{"formula": "Mo4VNb3", "sg": "P4/mmm, no. 123", "xc": "DFT-HSE06", "remark": "without LO-TO splitting", "highest optical phonon frequency at Γ [cm^-1]": 321}
{"formula": "ZrSrAs2O8", "sg": "C2/m, no. 12", "case": "under 12 GPa", "xc": "DFT-PBEsol", "remark": "without LO-TO splitting", "highest optical phonon frequency at Γ [cm^-1]": 935}
{"formula": "BaB2PbO6", "sg": "R-3", "case": "+2% biaxial strain in the (10-10) plane", "xc": "DFT-PBEsol", "remark": "without LO-TO splitting", "highest optical phonon frequency at Γ [cm^-1]": 1192}
{"formula": "AuGdSTe", "sg": "R-3m, no. 166", "xc": "rVV10", "remark": "without LO-TO splitting", "highest optical phonon frequency at Γ [cm^-1]": 258}
{"formula": "Ti2Pt2Ni2InAl", "sg": "P-4m2", "xc": "DFT-PBEsol", "remark": "without LO-TO splitting", "highest optical phonon frequency at Γ [cm^-1]": 329}
{"formula": "NbMoVS6", "sg": "Cm, no. 8", "case": "ε_biax = -2% in the (001) plane", "xc": "rVV10", "remark": "without LO-TO splitting", "highest optical phonon frequency at Γ [cm^-1]": 415}
{"formula": "PbBaSe2", "sg": "P4/mmm, no. 123", "xc": "DFT (LDA)", "remark": "without LO-TO splitting", "highest optical phonon frequency at Γ [cm^-1]": 165}
{"formula": "ZnCaBaSb2", "sg": "Cmc21, no. 36", "xc": "PET-OMat-S (machine-learned potential)", "remark": "without LO-TO splitting", "highest optical phonon frequency at Γ [cm^-1]": 214}
{"formula": "tetragonal strontium carbide", "sg": "I4/mmm, no. 139", "case": "ε_biax = +0.5% in the (100) plane", "xc": "DFT-PBEsol", "remark": "without LO-TO splitting", "highest optical phonon frequency at Γ [cm^-1]": 1857, "experiment": "unstrained SrC2 (I4/mmm): highest zone-centre phonon = 1847 cm⁻¹ (powder, Raman)"}
{"formula": "W2Nb", "sg": "Cmmm", "xc": "PET-OMat-S (machine-learned potential)", "remark": "without LO-TO splitting", "highest optical phonon frequency at Γ [cm^-1]": 252}
{"formula": "Ti2SiPTe2", "sg": "P-4m2", "case": "on the lattice of Hf2SiPTe2", "xc": "HSE06+D3(BJ)", "remark": "doubtful; without LO-TO splitting", "highest optical phonon frequency at Γ [cm^-1]": 397}
{"formula": "Zn2CaGeSi", "sg": "I-4m2, no. 119", "xc": "DFT-HSE06", "remark": "without LO-TO splitting", "highest optical phonon frequency at Γ [cm^-1]": 248}